Simulation summary

| formula | space group | system | method | remark | result | experiment |
|---|---|---|---|---|---|---|
| Nb4Mo3Ni2 | P-3m1 | -0.75% uniaxial strain along [1-100] | HISS | - | DOS near EF (about ±0.2 eV) 0.579 states/eV per atom; strain energy 0.598 meV per atom; longitudinal stress in uniaxial tension (+) or compression (−) -1.634 GPa | - |
| HfZrVTe6 | R3 | - | vdW-DF | - | net magnetic moment μ 0.18 μB per atom | - |
| La2InTe | R-3m | - | HSE06 | - | calculated energy band gap 0.00 eV | - |
| spinel-type Li2MoO4 | - | - | GW (G0W0 from HSE06) | - | calculated energy band gap 6.78 eV | - |
| Pd8Tl | I4/mmm | - | GFN1-xTB (tight binding) | - | cell volume per atom 16.5 Å^3/atom | - |
| Pt3Ag2Cu2 | I4mm | - | optB88-vdW | - | DOS near EF (about ±0.2 eV) 0.636 states/eV per atom | - |
| CuAuInSn2 | P3m1 | - | AM05 | - | cell volume per atom 22.1 Å^3/atom | - |
| RuGaF6 | R-3 | - | r²SCAN | - | GH 38.52 GPa; aggregate Young's modulus Y (VRH) 91.02 GPa; elastic stiffness coefficient c11 87.14 GPa; elastic stiffness coefficient c12 0.35 GPa; elastic stiffness coefficient c13 43.66 GPa; elastic stiffness coefficient c33 113.5 GPa | - |
| Li2CdSiS2Se2 | Pc | - | r²SCAN | - | calculated energy band gap 2.50 eV | - |
| Pb4PSbBr2 | P2/m | - | GGA-PBEsol | - | cell volume per atom 30.5 Å^3/atom | - |
| MgCu2TiTe4 | Amm2 | - | HSE06 | doubtful: it includes the strain energy of another functional's geometry | ΔE relative to the I-42m configuration 61.20 meV per atom | - |
| FeS | P-6m2 | pressure: 6 GPa | HSE06 | not the ground state | calculated energy band gap 0.00 eV | FeS (hexagonal troilite, P-62c) at ambient pressure: band gap 0.04 eV |
| Sr2ZrPdO6 | Fm-3m | - | TASK | doubtful | electron effective mass 0.37 m_0 | - |
| Zn4Pb3SiAs8 | C2 | - | PET-OMAD-S (machine-learned potential) | - | cell volume per atom 25.0 Å^3/atom | - |
| Sr3Mg2Cu2As4 | P-3m1 | - | PET-OMat-S+D3(BJ) (machine-learned potential) | - | lowest optical phonon frequency at Γ (imaginary shown as negative) 56.74 cm^-1 | - |
| Ca3Cu2Hg2P4 | P-3m1 | - | BEEF-vdW | - | elastic stiffness coefficient c33 77.40 GPa; elastic stiffness coefficient c44 24.12 GPa; Hill-averaged Poisson ratio 0.256; longitudinal wave speed cL in a polycrystal 4.264 km s⁻¹; transverse elastic wave velocity in the polycrystal 2.441 km s⁻¹; elastic Debye temperature θD 292.4 K | - |